Calculated properties

Cr2WHfN4 (space group P3m1), -3% biaxial strain in the (0001) plane / DFT (PBEsol) (remark: doubtful) / relative change in the (0001) interplanar spacing: 1.604 %
orthorhombic ordered PbSe0.5Te0.5 (space group Pmc2_1), biaxial ε∥ = +1.5%, (100) plane / DFT (PBEsol) / length of lattice vector a: 4.394 Å / b-axis lattice constant: 4.506 Å / unit-cell parameter c: 12.89 Å / mass per unit volume: 8.080 g cm⁻³ / ⟨dNN⟩: 3.007 Å / smallest first-neighbour distance of tellurium: 3.124 Å
monoclinic AlB2N2P (space group Cm), biaxial ε∥ = -1%, (001) plane / PBE+D3(BJ) / volume: 11 Å^3/atom
cubic Cr3Ge (space group Pm-3n), under uniaxial strain of -3% in the [110] direction, other dimensions fixed / DFT (r2SCAN) / density of states N(E) averaged over approximately EF ± 0.2 eV: 0.686 states/eV per atom / energy relative to the unstrained structure: 15.63 meV per atom / longitudinal stress in uniaxial tension (+) or compression (−): -14.81 GPa
tetragonal N8SiZr5 (space group I-4) / DFT (PBE) / me*: 2.27 m_e
BiPF10 (space group P-1), +3% biaxial strain in the (010) plane, other dimensions held / PBE+D3(BJ) / me*: 1.98 m_e
monoclinic CaCdMg2Se4 (space group Cm) / DFT (PBEsol) (remark: doubtful) / direction-averaged hole mass mh (harmonic mean): 1.507 m_e
tetragonal HfO6Pb2Sn (space group P4mm), biaxial ε∥ = +1%, (001) plane / SCAN / computed VBM–CBM gap: 2.7 eV
cubic FeGeO4Tl (space group P2_13) / DFT (r2SCAN) / net magnetic moment μ: 0.0 Bohr magnetons per atom
rhombohedral LiSbTe2 (space group R-3m) / HSE06+D3(BJ) / computed VBM–CBM gap: 1.0 eV
monoclinic HfLi2O3 (space group C2/m), +3% (001) biaxial strain, out-of-plane dimension fixed / DFT (LDA) / static dielectric constant κ: 23
rhombohedral SnTe2Zn (space group R-3m) / MACE-MPA-0 (machine-learned potential) / stiffness matrix element C44: 20.00 GPa / ν_VRH: 0.343 / aggregate compressional wave velocity VP: 3.205 km/s / speed of sound (shear waves, polycrystal): 1.566 km/s / ΘD (elastic): 172.5 K
monoclinic O2PbSn (space group Cm) / rev-vdW-DF2 / average distance from the Pb site to its 2 nearest neighbors: 2.312 Å
monoclinic InN6Sc4Y (space group Cm) / vdW-DF-cx / computed Eg (direct): 1.125 eV
cubic Cs2F6MnTl (space group Fm-3m) / DFT (PBE) / mass per unit volume: 5.234 g cm⁻³ / ⟨dNN⟩: 2.312 Å / length of lattice vector a: 9.326 Å / average distance from the Mn site to its 6 nearest neighbors: 1.970 Å
orthorhombic ClCoN2Zr (space group F222) / MACE-MPA-0 (machine-learned potential) (remark: doubtful: it relaxed to a cell whose proportions differ from the given one's by over 8%) / volume: 15 Å^3/atom
cubic AlCo (space group P2_13), under uniaxial strain of +1% in the [001] direction, other dimensions fixed / DFT (PBEsol) / density of states N(E) averaged over approximately EF ± 0.2 eV: 0.792 states/eV per atom / energy relative to the unstrained structure: 1.102 meV per atom / longitudinal stress in uniaxial tension (+) or compression (−): 3.046 GPa
CdCl2-type Cl2Ni / mBJ / direction-averaged hole mass mh (harmonic mean): 1.469 m_e / largest on-site spin moment: 1.707 Bohr magnetons; vs lab value: ordered moment = 2.11 μB (CdCl2 type, for Ni)
hexagonal In4O4SSe (space group P-6m2), +1% (0001) biaxial strain, out-of-plane dimension fixed / AM05 / energy relative to the unstrained structure: 2.576 meV per atom / ⟨σ∥⟩ (tension positive): 2.557 GPa
vacancy-ordered double perovskite Cl6Cs2Pt / GW (G₀W₀@PBE) / computed VBM–CBM gap: 4.4 eV; vs lab value: optical gap = 2.16 eV (powder)
tetragonal AuIn2Ni3 (space group I4mm) / DFT (PBE) / volume: 17 Å^3/atom
2H-AlCuO2 (space group P6_3/mmc), under an applied pressure of 8 GPa / DFT (PBEsol) / relative change in volume ΔV/V0: -4.146 %
rhombohedral NiSi4Ti (space group R-3m), uniaxial strain ∥ [11-20]: -1% / DFT (LDA) / volume: 14 Å^3/atom
tetragonal O6PbSrZr2 (space group P4/mmm) / DFT (PBE) / E_f: -2.8 eV atom⁻¹
S3Zr, free-standing 2D crystal / HSEsol / computed VBM–CBM gap: 1.9 eV
monoclinic CdGa3O12Sc3Zn2 (space group Cm), uniaxial strain ∥ [010]: -2% / hybrid DFT (HSE06) / computed Eg (direct): 3.893 eV
monoclinic GeN4Si2 (space group Cc), uniaxial strain ∥ [010]: -2.4% / DFT (PBE) / length of lattice vector a: 6.669 Å / b-axis lattice constant: 9.167 Å / unit-cell parameter c: 5.744 Å / mass per unit volume: 4.289 g cm⁻³ / ⟨dNN⟩: 1.757 Å / smallest first-neighbour distance of silicon: 1.726 Å
orthorhombic CoMoNi2 (space group Pmmm), same cell size and shape as MnCoNi2 / DFT (PBEsol) / net magnetic moment μ: 0.0 Bohr magnetons per atom
tetragonal ordered In0.5Al0.5P (space group P-4m2), uniaxial strain ∥ [001]: -1% / revPBE+D3(BJ) / volume: 22 Å^3/atom
cubic Co (space group Fm-3m) / DFT (PBE) / bulk modulus K: 204 GPa; vs lab value: bulk modulus = 182 GPa (300 K)
Sc2InGaO6 (space group R3), -3% uniaxial strain along [0001], other dimensions held / hybrid DFT (HSE06) / computed VBM–CBM gap: 5.1 eV
rutile MgF2 (space group P42/mnm), -2% biaxial strain in the (001) plane / GW (G₀W₀@PBE) / computed Eg (direct): 11.30 eV; vs lab value: unstrained MgF2 (P42/mnm): band gap = 12.2 eV